DFT results

## In2IBr (P4/mmm)
r2SCAN+rVV10 results
hole effective mass in the heaviest direction: 0.38 m0
energy separation to the next band at the valence band maximum: 1.44 eV
minimum interband spacing to the next-higher band over near-edge electron states: 0.05 eV
closest approach in energy of the top valence band to the next lower band around the VBM: 0.97 eV
averaged effective mass of the heavier carrier type (electron or hole): 0.38 m0

## Cs2TlSbI6 (#12)
r2SCAN+rVV10 results
hole effective mass in the heaviest direction: 0.23 m0
energy separation to the next band at the valence band maximum: 1.35 eV
minimum interband spacing to the next-higher band over near-edge electron states: 0.04 eV
closest approach in energy of the top valence band to the next lower band around the VBM: 1.26 eV
averaged effective mass of the heavier carrier type (electron or hole): 0.27 m0

## PtSe2 (#186)
r2SCAN+rVV10 results
hole effective mass in the heaviest direction: 1.58 m0
energy separation to the next band at the valence band maximum: 0.87 eV
minimum interband spacing to the next-higher band over near-edge electron states: 1.09 eV
closest approach in energy of the top valence band to the next lower band around the VBM: 0.56 eV
valence-band complexity factor: 2.7

## CuTeSeCl (#14)
r2SCAN+rVV10 results
hole effective mass in the heaviest direction: 5.63 m0
energy separation to the next band at the valence band maximum: 0.10 eV
minimum interband spacing to the next-higher band over near-edge electron states: 0.00 eV
closest approach in energy of the top valence band to the next lower band around the VBM: 0.00 eV
mean in-plane effective mass of electrons m_e*: 1.23 m0

## LiMnSb (#166)
r²SCAN results
remark: or more
hole effective mass in the heaviest direction: 50 m0

## Cs2Sn2O3 (#15)
r2SCAN+rVV10 results
hole effective mass in the heaviest direction: 0.40 m0
energy separation to the next band at the valence band maximum: 0.76 eV
minimum interband spacing to the next-higher band over near-edge electron states: 0.32 eV
closest approach in energy of the top valence band to the next lower band around the VBM: 0.64 eV
averaged effective mass of the heavier carrier type (electron or hole): 0.35 m0

## Tl3SbO4 (#173)
r²SCAN results
hole effective mass in the heaviest direction: 3.43 m0
energy separation to the next band at the valence band maximum: 0.11 eV
minimum interband spacing to the next-higher band over near-edge electron states: 0.50 eV
closest approach in energy of the top valence band to the next lower band around the VBM: 0.03 eV
energy separation between the CBM and the opposite-spin conduction band edge: 0.00 eV
splitting between the spin-up and spin-down valence band maxima: 0.00 eV

## alpha-GeSe (#62)
r²SCAN results
hole effective mass in the heaviest direction: 0.86 m0
energy separation to the next band at the valence band maximum: 0.53 eV
minimum interband spacing to the next-higher band over near-edge electron states: 1.55 eV
closest approach in energy of the top valence band to the next lower band around the VBM: 0.21 eV
energy separation between the CBM and the opposite-spin conduction band edge: 0.00 eV
splitting between the spin-up and spin-down valence band maxima: 0.00 eV

## TlOCl (#59)
r²SCAN results
hole effective mass in the heaviest direction: 21.32 m0
energy separation to the next band at the valence band maximum: 0.00 eV
minimum interband spacing to the next-higher band over near-edge electron states: 2.33 eV
closest approach in energy of the top valence band to the next lower band around the VBM: 0.00 eV
energy separation between the CBM and the opposite-spin conduction band edge: 0.00 eV
splitting between the spin-up and spin-down valence band maxima: 0.00 eV

## Ca3Ga2As4 (#15)
r2SCAN+rVV10 results
hole effective mass in the heaviest direction: 0.51 m0
energy separation to the next band at the valence band maximum: 0.58 eV
minimum interband spacing to the next-higher band over near-edge electron states: 0.12 eV
closest approach in energy of the top valence band to the next lower band around the VBM: 0.52 eV
energy separation between the CBM and the opposite-spin conduction band edge: 0.00 eV
splitting between the spin-up and spin-down valence band maxima: 0.00 eV

## MgGe3Te4 (R3m)
r2SCAN+rVV10 results
hole effective mass in the heaviest direction: 0.19 m0
energy separation to the next band at the valence band maximum: 0.00 eV
minimum interband spacing to the next-higher band over near-edge electron states: 0.00 eV
closest approach in energy of the top valence band to the next lower band around the VBM: 0.00 eV
averaged effective mass of the heavier carrier type (electron or hole): 0.18 m0

## NaCuMnS2 (#156)
r2SCAN+rVV10 results
hole effective mass in the heaviest direction: 26.91 m0
energy separation to the next band at the valence band maximum: 0.03 eV
minimum interband spacing to the next-higher band over near-edge electron states: 0.02 eV
closest approach in energy of the top valence band to the next lower band around the VBM: 0.00 eV

## K2ZnO2 (#72)
r2SCAN+rVV10 results
hole effective mass in the heaviest direction: 11.98 m0
energy separation to the next band at the valence band maximum: 0.25 eV
minimum interband spacing to the next-higher band over near-edge electron states: 3.25 eV
closest approach in energy of the top valence band to the next lower band around the VBM: 0.13 eV
energy separation between the CBM and the opposite-spin conduction band edge: 0.00 eV
splitting between the spin-up and spin-down valence band maxima: 0.00 eV

## Rb2PdPt2Te4 (#69)
r2SCAN+rVV10 results
hole effective mass in the heaviest direction: 3.83 m0
energy separation to the next band at the valence band maximum: 0.83 eV
minimum interband spacing to the next-higher band over near-edge electron states: 0.56 eV
closest approach in energy of the top valence band to the next lower band around the VBM: 0.61 eV
averaged effective mass of the heavier carrier type (electron or hole): 0.57 m0

## Cd3Se2Br2 (#26)
r2SCAN+D4 results
remark: or more
hole effective mass in the heaviest direction: 50 m0

## defect chalcopyrite CdGa2S4 (#82)
r²SCAN results
hole effective mass in the heaviest direction: 1.39 m0
energy separation to the next band at the valence band maximum: 0.02 eV
minimum vertical separation between the two lowest conduction bands near the CBM: 1.17 eV
closest approach in energy of the top valence band to the next lower band around the VBM: 0.00 eV
energy separation between the CBM and the opposite-spin conduction band edge: 0.00 eV
splitting between the spin-up and spin-down valence band maxima: 0.00 eV
experimental value: hole mass = 0.59 m_e (single crystal, 10 K, analysis of measured exciton spectra)